Compound & Symmetry & System & expt. & Theory & Result \\
\hline
tetragonal Lu₃Hf₂N₅ & I4/mmm & - & - & r²SCAN & computed band gap 0.00 eV \\
CaC2-II & C2/c & - & - & PBE0 & magnetic moment per atom 0.00 μB/atom \\
cubic Pb₂AlTaO₆ & Fm3̄m & - & - & r²SCAN & clamped-ion permittivity ε_∞ computed with the r2SCAN functional 5.87 \\
monoclinic Sr₇EuMg₈O₁₆ & Pm & - & - & r²SCAN0 & cell volume per atom 13.0 Å3/atom \\
tetragonal Ba₂LaReO₆ & I4/m & - & - & r²SCAN & ΔE_f -2.82 eV atom⁻¹ \\
Mn2FeGa2Al & Pmm2 & - & - & r²SCAN & maximum local magnetic moment 3.40 μB; μ_0M_s 0.00 T; spin polarization ratio at the Fermi energy (absolute value) 0.00 %; magnetic energy difference ΔE = E_other − E_FM (lowest-energy other order) -81 meV per magnetic atom \\
tetragonal SrSc₂Zr₂Sb₂S & I4/mmm & - & - & r²SCAN & bulk modulus K 77 GPa \\
orthorhombic ordered SiSe₀.₂₅S₁.₇₅ & Cccm & - & - & r²SCAN+rVV10 & magnetic moment per atom 0.00 μB/atom \\
monoclinic ordered Sn₀.₅Ge₀.₅Se & Pm & - & - & vdW-DF3-opt2 & cell volume per atom 25.0 Å3/atom \\
cubic SnGeClF₃ & P2₁3 & - & - & r²SCAN+rVV10 & bulk modulus K 26 GPa \\
Ti3O4 & Pm-3m & - & - & r²SCAN+rVV10 & density ρ 4.97 g/cm3; cohesive energy E_c 6.77 eV atom⁻¹; DOS at E_F 0.416 per eV per atom \\
orthorhombic NiSO₄ & Cmcm & - & volume = 10.68 Å³/atom (diffraction) & r²SCAN+U & cell volume per atom 10.7 Å3/atom \\
triclinic La₂Y₆₈Hf₃Mo₁₁O₁₄₄ & P1̄ & - & - & r²SCAN & cell volume per atom 13.5 Å3/atom \\
trigonal PdAg₄Au₇ & P3̄m1 & - & - & r²SCAN & density ρ 15.44 g/cm3; E_hull (compound itself excluded from the hull) 40 meV atom⁻¹; cohesive energy E_c 3.34 eV atom⁻¹; DOS at E_F 0.27 per eV per atom \\
tetragonal Ag₂CdGeS₄ (112) & I4̄ & - & - & r²SCAN+rVV10 & surface formation energy 0.65 J/m² \\
AcHO & P4/nmm & - & - & r²SCAN & G 48 GPa; Young's modulus E 121 GPa \\
HfTiO4 & C2/m & - & - & r²SCAN & cell volume per atom 12.8 Å3/atom \\
Na2YBiTe4 & P2/m & (10-1) surface & - & r²SCAN+rVV10 & surface formation energy 0.41 J/m² \\
hexagonal Ta₃MoS₆ & P6₃/mcm & - & - & r²SCAN+rVV10 & magnetic moment per atom 0.00 μB/atom \\
monoclinic Cu₂Si₂O₅ & P2/c & - & - & r²SCAN+U+rVV10 & ΔE_f -2.17 eV atom⁻¹ \\
hexagonal TaMoS₃ & P6₃22 & - & - & r²SCAN & density ρ 7.15 g/cm3; E_hull (compound itself excluded from the hull) 44 meV atom⁻¹; cohesive energy E_c 5.52 eV atom⁻¹ \\
tetragonal ZrNi₂P₂ & I4/mmm & - & - & r²SCAN & ΔE_f -0.91 eV atom⁻¹ \\
monoclinic Cu₂Ti₃O₈ & C2/m & - & - & r²SCAN+U+rVV10 & cell volume per atom 10.8 Å3/atom \\
CuNiVO4 & Imma & (001) surface & - & r²SCAN+U & ΔE_ads(H₂O) at a metal/metalloid cation site -1.05 eV; ΔE_ads(CO) at a metal/metalloid cation site -1.20 eV; relative energy of adsorption ΔE_ad(CO) − ΔE_ad(H₂O) at a surface metal or metalloid ion -0.15 eV \\